Computed values

Ba3Ti2O7 (space group Fmm2), -0.75% uniaxial strain along [010] / RS-DDH+SOC / calculated energy gap 4.31 eV
B₂ClBr₅ (space group Pm), at 4 GPa / r2SCAN meta-GGA / calculated energy gap 3.69 eV
ZrSn₃S₆Se₂ (space group C2/m) / evGW0@r2SCAN / calculated energy gap 1.25 eV
rock-salt BaTe (space group Fm3̄m) / revPBE0 / calculated energy gap 3.08 eV
KRbTiF₄Cl₂ (space group Cm) / DFT (PBEsol) / calculated energy gap 3.35 eV
hcp Fe (space group P63/mmc), +1.5% shear strain between [0001] and [1-100] / r2SCAN meta-GGA / calculated energy gap 0.00 eV [lab value: unstrained Fe (phase not stated): band gap = 0 eV (a metal, no gap)]
Sr3CaO4 (space group Pm-3m), +0.5% uniaxial strain along [001] / RS-DDH / calculated energy gap 5.62 eV
SrCaO₂ (space group P4/mmm) / HLE17 / calculated energy gap 4.26 eV
Mn₃HgTe₄ (space group P1) / HSE12s / calculated energy gap 1.93 eV
Ca₂Zn₃ (space group P3̄m1) / HSEsol+SOC / calculated energy gap 0.00 eV
CsScSeTe (space group R3m) / GW (G0W0 from HSE06) / calculated energy gap 2.39 eV
RbH (space group R3m), on the lattice of CsH / MS1 / calculated energy gap 3.48 eV [lab value: unstrained RbH (Fm-3m): band gap = 4.91 eV (powder, optical transmission)]
Sr6Te2S3Se (space group C2) / RS-DDH / calculated energy gap 3.20 eV
BeCuP (space group F4̄3m) / GW (G0W0 from r2SCAN) / calculated energy gap 1.15 eV
rutile HfO₂, +2% biaxial strain in the (001) plane / HSEsol / calculated energy gap 5.34 eV [lab value: unstrained HfO2 (phase not stated): band gap = 5.6 eV]
AuSi (space group Pnma), on the lattice of AuAl / HSE06 hybrid DFT / calculated energy gap 0.00 eV